Simulation summary

In the lab, PbBr2 (Pnma) shows a band gap of 4.1 eV (8 K, two-photon excitation spectroscopy). At the r2SCAN meta-GGA level, PbBr2 (plumbous bromide) (Fm-3m) shows a calculated smallest direct gap of 3.384 eV.

According to TASK, F6SnTi (Fm-3m) has a calculated smallest direct gap of 3.183 eV.